formula & symmetry & case & theory & remark & result & measured \\
\hline
ZrTe3 & P4/nmm & - & MACE-MPA-0 (machine-learned potential) & - & volume per atom 30.3 Å³ per atom & ZrTe3 (P21/m): volume 28.95 Å³/atom (293 K, diffraction) \\
AsC2PbV4 & P-6m2 & - & DFT-LDA & - & calculated band-gap energy 0.00 eV & - \\
AlAu2Ca & P6_3/mmc & - & r2SCAN meta-GGA & - & crystal density 9.185 g cm⁻³; average nearest-neighbor distance 2.775 Å; lattice parameter along the a axis 4.460 Å; unit-cell edge length c 9.676 Å; Au-site bond length averaged over the 10 nearest neighbours 2.919 Å & - \\
C6Cl2N2S4 & P21/c & -1.2% biaxial strain in the (001) plane & r²SCAN+D4 & - & volume per atom 16.4 Å³ per atom & unstrained C6Cl2N2S4 (P21/c): volume 16.90 Å³/atom (293 K, diffraction) \\
Cu2HgZrS2Te2 & C2 & -2.25% uniaxial strain along [001], other dimensions held & DFT (PBEsol) & - & me* 0.33 m_e & - \\
LaCoInGaBi & P-1 & Pmmm order & DFT (PBEsol) & - & calculated band-gap energy 0.00 eV & - \\
CoMoNbRu & F-43m & - & r2SCAN meta-GGA & doubtful: the run may have ended in a false, metastable or unconverged electronic or spin state & mean density of states in a window of roughly ±0.2 eV centred on EF 1.508 states/eV per atom; average Fermi velocity 1.832 10⁵ m/s; highest spin moment of any atom 0.081 μB & - \\
NiIn4 & Im-3m & - & HSEsol & doubtful & θD from elastic constants 201.8 K & - \\
AsB4N3 & Amm2 & - & DFT (PBEsol) & - & calculated band-gap energy 0.00 eV & - \\
Cs3Cu2I & P4/mmm & in the Cs3Au2I lattice & r2SCAN meta-GGA & - & bulk elastic modulus 11 GPa & - \\
Rb2PbHfSe4 & P-1 & P-1 order & r2SCAN meta-GGA & - & volume per atom 30.3 Å³ per atom & - \\
PtPd2Tl & P4/mmm & -0.8% biaxial strain in the (001) plane & r2SCAN meta-GGA & - & lattice parameter along the a axis 4.079 Å; unit-cell edge length c 3.999 Å; crystal density 15.28 g cm⁻³; average nearest-neighbor distance 2.856 Å; min. Pd–1NN distance 2.856 Å; distance from Pd to its farthest first-shell neighbor 2.884 Å & - \\
CuLaSiZn2 & Imm2 & - & vdW-DF-cx & - & mean density of states in a window of roughly ±0.2 eV centred on EF 0.379 states/eV per atom & - \\
AlCuSe4Sn & Imma & - & EV93 & - & threshold energy for strong absorption (10 per micrometer) 1.876 eV; reflectivity at 589 nm 29.80 %; real refractive index (589 nm) 3.294; optical constant k at λ = 589 nm 0.573; real refractive index (193 nm) 1.872; optical constant k at λ = 193 nm 2.251 & - \\
MoSe6Te2W3 & Pmm2 & - & HSE06@PBE & - & calculated smallest direct gap 1.317 eV & - \\
Cr2B3 & Cmcm & - & r2SCAN meta-GGA & - & mean density of states in a window of roughly ±0.2 eV centred on EF 0.584 states/eV per atom & - \\
alpha-quartz O2Si & - & sheared by +2.4% between the [11-20] and [0001] axes & HLE17 & - & median optical transition energy 14.83 eV & - \\
CrSe4Te2W2 & P3m1 & biaxial ε∥ = +1.5%, (0001) plane & r²SCAN+rVV10 & - & strain along the (0001) plane normal -0.582 % & - \\
Al2CoSn & Cmcm & - & DFT (PBEsol) & - & E_form -0.23 eV/atom & - \\
C4H4GaI3N2 & P-1 & -3.6% biaxial strain in the (010) plane & r²SCAN+D3(BJ) & - & lattice parameter along the a axis 6.929 Å; lattice parameter b 9.450 Å; unit-cell edge length c 9.107 Å; crystal density 3.422 g cm⁻³; average nearest-neighbor distance 1.492 Å; min. C–1NN distance 1.081 Å & C4H4GaI3N2 (P-1): a = 7.149, b = 9.399, c = 9.517 Å (single crystal, 123 K, single-crystal X-ray diffraction, on the paper's own axes) \\
CaCdNb4O12 & C2/m & ε_[010] = -1.5%, uniaxial & DFT (PBEsol) & - & me* 1.39 m_e & - \\
CoMn4Ta5 & P4/mmm & - & DFT (PBEsol) & doubtful & mean density of states in a window of roughly ±0.2 eV centred on EF 0.425 states/eV per atom; highest spin moment of any atom 1.172 μB & - \\
AlInLiSc & Pmmm & - & SCAN+rVV10 & - & E_form -0.44 eV/atom & - \\
Pd2CuIn & P4/mmm & - & DFT-LDA & - & mean density of states in a window of roughly ±0.2 eV centred on EF 0.212 states/eV per atom & - \\